Simulation summary

r²SCAN gives C11H10O4 (P-1) a r²SCAN bandgap excluding SOC of 2.77 eV.
r²SCAN gives NpInRb₂O₆ (Fm-3m, cubic) a r²SCAN bandgap excluding SOC of 1.18 eV.
r²SCAN gives MgIn₂B₂O₆ (P-1, triclinic) a r²SCAN bandgap excluding SOC of 2.77 eV.
r²SCAN predicts that C4H4ClN3 (P21/c) has a r²SCAN bandgap excluding SOC of 2.58 eV.
r²SCAN predicts that GeH₂At₂ (C2/m, monoclinic) has a r²SCAN bandgap excluding SOC of 1.79 eV.
r²SCAN predicts that C₉H₆O₄ (P2₁/c, monoclinic) has a r²SCAN bandgap excluding SOC of 2.94 eV.
r²SCAN gives C₁₇H₁₅ClO₂S (P-1, triclinic) a r²SCAN bandgap excluding SOC of 3.44 eV.
r²SCAN gives Ag₃CeBr₇ (Cm, monoclinic) a r²SCAN bandgap excluding SOC of 0.36 eV.
r²SCAN gives MgIn2O4 (P4122) a r²SCAN bandgap excluding SOC of 2.10 eV.
r²SCAN gives TaRbTeO₆ (Imma, orthorhombic) a r²SCAN bandgap excluding SOC of 3.09 eV.
r²SCAN gives anti-CdCl2-type Cs₂O a r²SCAN bandgap excluding SOC of 1.66 eV. Measurements on Cs2O (R-3m) find a band gap of 2.0 eV.
r²SCAN gives o-SiP₂ (Pnma, orthorhombic) a r²SCAN bandgap excluding SOC of 1.54 eV. As measured, SiP2 (Pnma) has an optical gap of 2.06 eV (5.5 K, A-exciton photoluminescence).
r²SCAN gives NaKPo (Pnma, orthorhombic) a r²SCAN bandgap excluding SOC of 1.85 eV.
r²SCAN predicts that RbHSeO₄ (P2₁2₁2₁, orthorhombic) has a r²SCAN bandgap excluding SOC of 4.71 eV.
r²SCAN gives LaSrAsTe (R3m, rhombohedral) a r²SCAN bandgap excluding SOC of 1.14 eV.
r²SCAN predicts that SnNa₄KSb₃ (P2₁/c, monoclinic) has a r²SCAN bandgap excluding SOC of 0.64 eV.
r²SCAN predicts that SnIn₂ZnF₆ (R-3, rhombohedral) has a r²SCAN bandgap excluding SOC of 2.22 eV.
r²SCAN gives PtPS (Pbcn, orthorhombic) a r²SCAN bandgap excluding SOC of 1.78 eV.
r²SCAN predicts that In₂ClF (P2₁/m, monoclinic) has a r²SCAN bandgap excluding SOC of 0.22 eV.
r²SCAN gives C4H8N12O6 (P21/c) a r²SCAN bandgap excluding SOC of 2.21 eV.
r²SCAN predicts that ZnLi₂GeS₄ (Pna2₁, orthorhombic) has a r²SCAN bandgap excluding SOC of 3.18 eV. In the lab, ZnLi2GeS4 (β, monoclinic, Pc) shows a band gap of 3.49 eV.
r²SCAN gives CuK₃Cs₂Sb₂ (R-3m, rhombohedral) a r²SCAN bandgap excluding SOC of 1.56 eV.
r²SCAN gives PaNaK₂Br₈ (P2/m, monoclinic) a r²SCAN bandgap excluding SOC of 1.04 eV.
r²SCAN predicts that C₆H₁₁N₇O₄ (P-1, triclinic) has a r²SCAN bandgap excluding SOC of 2.98 eV.